Computed values

1. PbCN2 [P63/mmc]: SevenNet-l3i5 (machine-learned potential) volume per atom 17.8 Å3/atom [observed: PbCN2 (Pna21): volume 15.75 Å³/atom (diffraction)]
2. O5Pr2S2Zr2 [I4/mmm, no. 139]: MACE-MPA-0 (machine-learned potential) isotropic shear modulus μ (Hill approximation) 41.29 GPa, Hill-averaged Young's modulus 111.2 GPa, stiffness matrix element C11 203.8 GPa, stiffness matrix element C12 82.07 GPa, stiffness matrix element C13 92.87 GPa, stiffness matrix element C33 150.8 GPa
3. Fe2Ni7 [P-62m]: PET-OMat-S (machine-learned potential) isotropic shear modulus μ (Hill approximation) 66.79 GPa, Hill-averaged Young's modulus 179.7 GPa, stiffness matrix element C11 323.9 GPa, stiffness matrix element C12 157.0 GPa, stiffness matrix element C13 106.5 GPa, stiffness matrix element C33 351.1 GPa
4. wurtzite gallium(III) arsenide [P63mc, no. 186], shear strain of +1.8% between the [0001] and [1-100] directions: TPSSh threshold energy for strong absorption (10 per micrometer) 2.580 eV, reflectance (589 nm) 32.94 %, n(589 nm) 3.683, imaginary part of the refractive index at 589 nm 0.195, n(193 nm) 1.549, imaginary part of the refractive index at 193 nm 2.952 [observed: unstrained GaAs (F-43m): refractive index 3.37 (at 1600 nm)]
5. ordered Cd0.4Zn0.6Se [I-4m2, no. 119], +1.2% biaxial strain parallel to (001): r²SCAN+D3(BJ) calculated bandgap 1.44 eV
6. Te7Y5 [C2/m, no. 12]: r2SCAN meta-GGA formation energy per atom -1.66 eV/atom
7. Co4PtW [F-43m, no. 216]: TM (remark: doubtful) volume per atom 11.9 Å3/atom
8. Li10P2Se12Si [P42mc, no. 105], +0.5% strain applied along the [100] axis: HSE06 hybrid DFT c 13.25 angstrom, volumetric mass density 3.269 g/cc, avg. NN distance r_NN 2.352 angstrom, shortest P–neighbor distance in the first coordination shell 2.190 angstrom, maximum first-shell bond length around phosphorus 2.218 angstrom, mean lateral strain ε_lat -0.162 %
9. CoLa4Rh5Sn4 [Pm, no. 6]: DFT (PBEsol) volumetric mass density 8.939 g/cc, avg. NN distance r_NN 2.836 angstrom, a 8.114 angstrom, lattice parameter b 4.687 angstrom, c 8.288 angstrom, angle β between the conventional lattice vectors a and c 109.0 degrees
10. BGaIn2NP3 [P1, no. 1], +1% biaxial strain parallel to (010): GW (G₀W₀@r²SCAN) calculated bandgap 0.70 eV
11. SnGe5N8 [F-43m]: r2SCAN meta-GGA formation energy per atom 0.00 eV/atom
12. BiO2 [P42/mnm], started as rutile: r2SCAN meta-GGA a 5.112 angstrom, c 3.539 angstrom, volumetric mass density 8.653 g/cc, avg. NN distance r_NN 2.224 angstrom, minimum Bi–neighbor distance d_min 2.224 angstrom
13. WO3 (tungsten(VI) oxide) [P6322, no. 182]: r2SCAN meta-GGA (remark: doubtful: two programs disagree under PBEsol) median optical excitation energy 4.330 eV
14. tetragonal thallium indium diselenide [I4/mcm, no. 140]: HSE06@PBE calculated bandgap 1.13 eV [observed: band gap 1.1 eV]
15. AuFe4Mo [F-43m, no. 216], (001) in-plane biaxial strain of +2%, no out-of-plane cell relaxation: MACE-MPA-0 (machine-learned potential) energy difference ΔE with respect to the unstrained lattice 12.41 meV/atom, average in-plane stress (tensile positive) 7.314 GPa
16. KYbBr3 [Pm-3m], +1.5% biaxial strain in the (111) plane: HSE06 hybrid DFT average electron effective mass 0.37 m₀
17. TiNi2Ga [P4/mmm]: HSEsol stiffness matrix element C13 131.7 GPa, stiffness matrix element C33 254.3 GPa, stiffness matrix element C44 71.81 GPa, Poisson's ratio (Hill) 0.333, longitudinal wave speed c_L in a polycrystal 5.820 km s⁻¹, transverse elastic wave velocity in the polycrystal 2.911 km s⁻¹
18. In2WO6 [I-42m]: mTASK calculated bandgap 3.55 eV
19. AsIn6N5 [P31m, no. 157], -2.4% axial strain along [11-20] at fixed cross-section: r2SCAN meta-GGA energy difference ΔE with respect to the unstrained lattice 6.187 meV/atom, uniaxial normal stress (compression negative) -4.593 GPa
20. CsInSe3 [Cc, no. 9]: HSE06 hybrid DFT volumetric mass density 4.236 g/cc, avg. NN distance r_NN 2.717 angstrom, a 8.948 angstrom, lattice parameter b 12.97 angstrom, c 7.401 angstrom, angle β between the conventional lattice vectors a and c 117.8 degrees
21. C10H16N4O4 [P21/c, no. 14], under 1 GPa pressure: PET-OMat-S+D3(BJ) (machine-learned potential) wavenumber of the lowest-lying optical phonon at the Brillouin zone centre (negative if imaginary) 25.52 cm^-1
22. Al2Co4TaW [P4/mmm, no. 123]: DFT (PBEsol) volume per atom 12.5 Å3/atom
23. CuMnS2 [R-3m, no. 166], in the MnPdS2 lattice: HSE06 hybrid DFT magnetization M 0.50 μB/atom
24. NiP2U [P4/nmm, no. 129]: r²SCAN+SOC near-Fermi-level density of states (DOS, window half-width ≈ 0.2 eV) 0.701 states/eV per atom, maximum spin magnetic moment on a single atom 1.604 μB, largest magnitude of the atomic orbital moment μ_L 1.134 μB
25. Ti2Fe2Ir2SnAl [P-4m2], -3% uniaxial strain along [110], other dimensions held: HISS calculated bandgap 0.00 eV
26. Ag5GaMn2 [P2/m, no. 10]: DFT (PBEsol) volume per atom 16.0 Å3/atom
27. Ag2AlGaGeO6 [C2]: r2SCAN meta-GGA average electron effective mass 0.45 m₀
28. ordered In0.125Ga0.375Al0.5As [C2, no. 5]: PET-MAD-S 1.6 (machine-learned potential) wavenumber of the lowest-lying optical phonon at the Brillouin zone centre (negative if imaginary) 54.17 cm^-1
29. Ba2CdN2 [I4/mmm, no. 139], +1% strain applied along the [110] axis: r2SCAN meta-GGA volume per atom 24.3 Å3/atom
30. LaYFe2CSi2 [Cm], -2.4% uniaxial strain along [010]: SevenNet-0 (machine-learned potential) volume per atom 16.5 Å3/atom
31. CdO (cadmium(II) oxide) [P63mc, no. 186]: HSE06 hybrid DFT threshold energy for strong absorption (10 per micrometer) 1.380 eV, reflectance (589 nm) 16.43 %, n(589 nm) 2.077, imaginary part of the refractive index at 589 nm 0.688, n(193 nm) 1.827, imaginary part of the refractive index at 193 nm 0.611 [observed: CdO (phase not stated): refractive index 2.49 (298 K, lithium line)]
32. perovskite rubidium calcium hydride, +0.8% biaxial strain parallel to (001): DFT-LDA (remark: doubtful) hole conductivity effective mass (directional harmonic mean) 1.448 m₀